* CoNi2Cu4 [Imm2], +2.25% uniaxial strain along [010]: EAM (force field) volume 12 Å³/atom
* BaPbTi₂O₆ [P4/mmm, #123], -2.25% biaxial strain in the (001) plane: DFT (PBEsol) volume 12 Å³/atom
* Mg₂ZnO₃ [P3̄m1, #164], +2% biaxial strain in the (0001) plane: DFT-LDA volume 9 Å³/atom
* Bi3GaBr3 [Pm-3m]: PET-OMat-S (machine-learned potential) volume 33 Å³/atom
* HfWO₅ [Pmc2₁, #26]: rev-vdW-DF2 volume 16 Å³/atom
* Cs₄V₅O₁₂ [P3̄m1, #164]: PBE+U volume 15 Å³/atom
* Sn₄Hf₃GeN₈ [Pm, #6], +0.5% biaxial strain in the (100) plane: DFT-LDA volume 16 Å³/atom
* SnGe₅ [C2/m, #12], -0.5% biaxial strain in the (001) plane: DFT-LDA volume 23 Å³/atom
* ZrTaSi [Pnma, #62]: AM05 volume 18 Å³/atom
* Pb2Mn2PAs [Pmm2]: MACE-MPA-0 (machine-learned potential) (remark: doubtful: it relaxed to a cell whose proportions differ from the given one's by over 8%) volume 20 Å³/atom
* HfWVC₃ [P3̄m1, #164], at 15 GPa: DFT (PBE) volume 10 Å³/atom
* rock-salt SnTe [Fm3̄m, #225]: SevenNet-l3i5 (machine-learned potential) volume 33 Å³/atom; vs experiment: volume 31.11 Å³/atom (diffraction)
* AlWCAs [P3m1, #156]: DFT (PBEsol) volume 16 Å³/atom
* Na₂F₃ [R3̄c, #167]: WC (remark: doubtful: it relaxed to a cell whose proportions differ from the given one's by over 8%) volume 15 Å³/atom
* Pb₂NiWO₆ [I4/m, #87]: DFT (r2SCAN) volume 13 Å³/atom
* SrNbO₃ [P4/mbm, #127]: DFT (PBE) volume 13 Å³/atom; vs experiment: SrNbO3 (Pnma): volume 13.07 Å³/atom (diffraction)